Calculated properties

## rock-salt LiBr (Fm-3m)
PBE results
volume: 21 Å3/atom
expt.: volume = 20.81 Å³/atom (diffraction)

## CuAu-ordered GaP$_{0.5}$As$_{0.5}$
PBE results
volume: 23 Å3/atom

## monoclinic magnesium antimonide (C2/m, No. 12)
LDA results
volume: 25 Å3/atom
expt.: Mg3Sb2 (P-3m1): volume = 26.18 Å³/atom (diffraction)

## tetragonal SrPd$_2$Ge$_2$ (I4/mmm, No. 139)
SCAN results
volume: 20 Å3/atom